With r2SCAN, we obtain for BaSb2O6 (space group P-31m) a compression modulus of 96 GPa.
Calculations on Ta$_{3}$VSb$_{12}$O$_{32}$ (space group No. 1) with r2SCAN yield a calculated electronic band gap of 2.10 eV.
Calculations on Y$_{2}$Os$_{3}$Ir (0001) (space group No. 166) with r2SCAN yield a surface energy per unit area of 2.06 J/m2.
With r²SCAN+rVV10, we obtain for InGa$_{2}$AlO$_{6}$ (space group No. 33) an average volume per atom of 10.6 Å³/atom.
With r2SCAN, we obtain for Sc8Zr4Ti8N19 (space group R-3m) a compression modulus of 239 GPa.
With r2SCAN, we obtain for LaY(BO$_{3}$)$_{2}$ (010) (space group No. 26) a surface energy per unit area of 1.20 J/m2.
With r2SCAN, we obtain for ScMgHf$_{14}$C$_{8}$N$_{8}$ (101) (space group No. 6) a surface energy per unit area of 1.72 J/m2.
With HSE06, we obtain for Sr3AcMnFeTi2O12 (space group I41/amd) a calculated electronic band gap of 3.20 eV.
With r2SCAN, we obtain for Li$_{2}$Mo$_{3}$Se$_{4}$ (space group No. 148) a compression modulus of 60 GPa.
Calculations on Cu$_{2}$CdGeS$_{4}$ (space group No. 121) with r2SCAN yield a magnetic moment of 0.00 Bohr magnetons per atom.
With r2SCAN, we obtain for Rb$_{2}$CaH$_{4}$ (space group No. 139) a ρ of 2.41 g/cm^3, an energy above the lowest-energy combination of other phases of 3 meV atom⁻¹ and an atomization energy per atom of 2.28 eV atom⁻¹.
Calculations on W3TeS5 (space group P-62m) with r²SCAN+rVV10 yield an E$_{form}$ of -0.76 eV atom⁻¹.
With r²SCAN+U, we obtain for Sr$_{3}$Fe$_{2}$O$_{6}$ (space group No. 167) a largest local moment of 3.98 μB, a net magnetization of 0.00 T and an energy by which FM order is favored over the best competing order of -1 meV per magnetic atom.
With r2SCAN, we obtain for Li4GeSiO6 (space group Pmn21) a magnetic moment of 0.00 Bohr magnetons per atom.
With RPBE, we obtain for the (001) surface of Pd2Cu10AgAu11 (space group P4mm) (slab: large) a RPBE-calculated oxygen adsorption energy ΔE_O* of 2.68 eV, an OOH adsorption energy (RPBE) of 4.33 eV and an energy of adsorption of O minus that of OOH using the Hammer–Hansen–Nørskov revised PBE (RPBE) functional of -1.64 eV.
With r2SCAN, we obtain for Ce$_{2}$Ni$_{4}$Al$_{3}$ (010) (space group No. 64) (without spin polarization) an E$_{vac}$ − E$_{F}$ of 4.08 eV.
With r2SCAN, we obtain for TaMo$_{5}$N$_{9}$ (space group No. 8) a ρ of 7.92 g/cm^3, an energy above the lowest-energy combination of other phases of -8 meV atom⁻¹, an atomization energy per atom of 5.94 eV atom⁻¹ and a DOS at the Fermi level of 0.16 per eV per atom.
Calculations on SiSe$_{2}$ (space group No. 122) with r2SCAN yield a ρ of 3.89 g/cm^3, an energy above the lowest-energy combination of other phases of 17 meV atom⁻¹ and an atomization energy per atom of 3.75 eV atom⁻¹. Experimentally, SiSe2 (phase not stated) has a density of 3.665 g/cm³ and a cohesive energy of 3.61 eV per atom (heats of formation).
With r2SCAN, we obtain for LiF (space group No. 62) an average volume per atom of 10.5 Å³/atom. Experimentally, LiF (Fm-3m) has a volume of 8.17 Å³/atom (diffraction).
Calculations on C$_{5}$H$_{6}$O$_{2}$N$_{2}$ (space group No. 72) with r²SCAN+rVV10 yield a compression modulus of 17 GPa.
Calculations on CsZnP (space group No. 194) with r2SCAN yield an average volume per atom of 28.3 Å³/atom.
Calculations on Cu$_{2}$SiSe$_{3}$ (110) (space group No. 9) with r2SCAN yield a surface energy per unit area of 0.35 J/m2.
With r2SCAN, we obtain for KIn$_{3}$C$_{2}$ (space group No. 47) a ρ of 4.91 g/cm^3, an energy above the lowest-energy combination of other phases of 38 meV atom⁻¹, an atomization energy per atom of 4.02 eV atom⁻¹ and a DOS at the Fermi level of 0.24 per eV per atom.
With r2SCAN, we obtain for ZrSiS (001) (space group No. 129) a surface energy per unit area of 0.36 J/m2.
With r²SCAN, at 300 K with vibrations, we obtain for zircon-type GdAsO$_{4}$ a r2SCAN volume at 300 K including vibrational effects of 13.66 Å³/atom.
Calculations on TcAl (space group No. 123) with r2SCAN yield a compression modulus of 185 GPa.
With LDA, we obtain for SrY$_{8}$Si$_{9}$ (space group No. 63) a compression modulus of 87 GPa.
With r²SCAN+rVV10, we obtain for Cs2Te2 (space group Pbam) a shear modulus of 10 GPa and a Young's modulus of elasticity of 25 GPa.
With r2SCAN, we obtain for Nb3Ag (space group Pm-3n) a compression modulus of 173 GPa.
With r2SCAN, we obtain for Nb$_{3}$WOs (space group No. 166) a shear modulus of 110 GPa and a Young's modulus of elasticity of 288 GPa.
Calculations on K$_{2}$SiO$_{3}$ (space group No. 64) with r2SCAN yield an E$_{form}$ of -2.54 eV atom⁻¹. Experimentally, K2SiO3 (phase not stated) has a formation enthalpy of -372.5 kcal/mol (298 K, crystalline, from the elements).
With HSE06, we obtain for ordered WSe$_{1.5}$S$_{0.5}$ (space group No. 194) a calculated electronic band gap of 1.68 eV.